Calculated properties

As measured, Sr3NSb (Pm-3m) has a band gap of 1.15 eV (powder, diffuse reflectance). antiperovskite Sr3NSb was studied in PBE0, where its calculated energy gap equals 1.7 eV. Within GFN1-xTB (tight binding), B3N2P (Cm) (+2.4% uniaxial strain along [010]) (remark: doubtful) is found to have a CBM effective mass of 1.73 m₀. Within HSE06, Sc3InN4 (Cmmm) (-1.2% biaxial strain in the (001) plane) is found to have a calculated Eg^dir of 1.782 eV. Pb4Sn2Sb2O13 (Imm2) was studied in SevenNet-l3i5 (machine-learned potential), where its atomic volume equals 15 Å³/atom. PtSe (P4_2/mmc) was studied in LDA (remark: doubtful), where its electronic density of states near the Fermi level (within about 0.2 eV) equals 0.165 states/eV per atom. Within rVV10, CdCl2-type cobalt dichloride (+1.6% uniaxial strain along [11-20]) (remark: without LO-TO splitting) is found to have a highest optical phonon frequency at Γ of 247 cm-1. V2TaNbO8 (Imm2) (-0.8% uniaxial strain along [010]) was studied in GGA-PBE, where its atomic volume equals 11 Å³/atom. GeSi3O8 (Immm) was studied in GW (G0W0@PBE), where its calculated Eg^dir equals 6.559 eV.